chalcopyrite CuGaTe₂ (I4̄2d)
functional: LDA
harmonic average of the effective mass of holes over crystal directions: 0.120 m_e
experiment: CuGaTe2 (I-42d): hole mass 0.65 m_e (powder, doped, 300 K, density-of-states mass from measured Seebeck and Hall data)

FeCl₂F₆ (R3̄), at 3 GPa
functional: rev-vdW-DF2
DOS near EF (about ±0.2 eV): 0.543 states/eV per atom
spin polarisation in the vicinity of the Fermi level: 95.46 %
largest on-site spin moment: 2.193 μB